Simulation summary

Formula, Space group, System, Functional, Remark, Result, measured
ScTa₅, #12, -, MACE-MPA-0 (machine-learned potential), -, bulk modulus 140 GPa, -
Al5SeS4, Immm, -, PET-OMAD-S (machine-learned potential), -, lowest optical phonon at the zone centre (negative if imaginary) 84.59 cm⁻¹, -
Rb₂CdSnTe₄, #121, -, hybrid DFT (HSE06), -, mean electron effective mass 0.36 electron masses, -
hafnium trisulfide, #63, (010) plane strained biaxially by +1%, HLE17, -, theoretical smallest direct gap 1.546 eV, "HfS3 (monoclinic ZrSe3-type, P21/m): smallest direct gap = 2.3 eV (nanostructure, UV-vis-NIR absorption)"
C₁₄H₄Br₆N₄, #2, -, HSE06+D3(BJ), -, lowest optical phonon at the zone centre (negative if imaginary) 34.37 cm⁻¹, -
Mg₅Ag₆Al, #71, -, HISS, -, theoretical band gap 0.00 eV, -
YHf₂NbO₈, #119, -, hybrid DFT (HSE06), -, formation energy -3.16 eV per atom, -
ordered AlP₀.₅As₀.₅, #164, -, hybrid DFT (HSE06), -, theoretical band gap 0.00 eV, -
K2PbMnV2O8, P-3m1, on the lattice of K2BaMnV2O8, DFT (r2SCAN), -, net magnetic moment 0.36 μB per atom, -
ZrNi2Zn3, P6/mmm, -, SCAN, -, theoretical band gap 0.00 eV, -
ordered In₀.₈₇₅Al₀.₁₂₅Sb, #25, -3% uniaxial deformation along [001], DFT (PBEsol), -, "density of states within about 0.4 eV of the Fermi level 0.426 states/eV per atom; uniaxial stress, positive in tension -3.351 GPa", -
TiIrRhGa, #119, -, DFT (r2SCAN), -, volume 14.2 Å³ per atom, -
CrSn12, Im-3, -, AM05, -, net magnetic moment 0.25 μB per atom, -
BaCoSe₂O₈, #148, ↑↑↓ spin order, LDA+U, -, largest spin moment on one atom 2.707 μB; energy relative to the parallel start 0.473 meV per Co atom, -
La₃MnSb₅, #193, -, PBEsol+DMFT, -, largest lasting moment of a d shell in the paramagnet 3.280 μB; largest instantaneous moment of a d shell 3.475 μB, -
LaZn₄Ga₂, #65, under an applied pressure of 10 GPa, hybrid DFT (HSE06), -, density of states within about 0.2 eV of the Fermi level 0.244 states/eV per atom, -
FeAl, Pm-3m, +3% shear strain between [001] and [110], DFT-LDA, -, net magnetic moment 0.29 μB per atom, -
Ir₃Ni₄, #12, -, DFT (PBEsol), -, volume 12.0 Å³ per atom, -
PF3, P63, at 2 GPa, rev-vdW-DF2, -, change in volume -19.00 %, -
AuSbO2, R-3m, -, MS1, -, formation energy -0.54 eV per atom, -
BaSn, #194, in the BaBi lattice, DFT (PBEsol), doubtful, density of states within about 0.2 eV of the Fermi level 1.632 states/eV per atom, -
ordered CrGaSe₀.₅S₂.₅, #8, spin polarization neglected, LDA+U, doubtful: it includes the strain energy of another functional's geometry, energy relative to the ferromagnetic start 2197 meV per Cr atom, -
MnPd2Al4, R-3m, spins ferromagnetic, hybrid DFT (HSE06), doubtful: it includes the strain energy of another functional's geometry, formation energy -0.66 eV per atom, -
CoPd2CuSn4, P3m1, on the lattice of CoAu2CuSn4, DFT (PBEsol), -, density of states within about 0.2 eV of the Fermi level 0.609 states/eV per atom, -